Calculated properties

PBEsol run on CuTaS3 in Pnma, +1% isotropic strain within the (001) plane finished: a-axis length = 9.484 Å, unit-cell parameter b = 3.509 Å, unit-cell edge length c = 11.60 Å, density = 5.861 g/cm3, mean nearest-neighbour distance = 2.276 Å, shortest center-to-vertex distance in the Ta coordination polyhedron = 2.299 Å; vs measured: CuTaS3 (Pnma): a = 9.49, b = 3.53, c = 11.82 Å (diffraction, on the paper's own axes)